crystal; symmetry; system; functional; remark; result; experiment
RhAl2; Fm-3m; Ni substituting for Al, 1 in 16; DFT (r2SCAN); doubtful; ΔE_sub 1.54 eV; -
HfS3; -; As substituting for S (4-fold site) in a sheet, 16.7% As; DFT-PBEsol; -; calculated energy of the lowest unoccupied state relative to the highest occupied state 0.000 eV; -
orthorhombic Li2PdO2; Immm; -; DFT-PBE; -; "cell parameter a 3.026 Å; lattice parameter b 3.791 Å; c-axis lattice parameter 9.265 Å; density 4.758 g/cc; avg. NN distance rNN 1.969 Å; separation of the closest pair of atoms 1.948 Å"; a = 2.975, b = 3.74, c = 9.354 Å (diffraction, on the paper's own axes), density 4.85 g/cm³ (Li2CuO2 type, single crystal, X-ray density, single-crystal X-ray diffraction)
rhombohedral Ca2NCl (calcium nitride chloride); R-3m; Si_{N}, 1 of 7 replaced; DFT-PBE; doubtful: it includes the strain energy of another functional's geometry; ΔE_sub 3.85 eV; -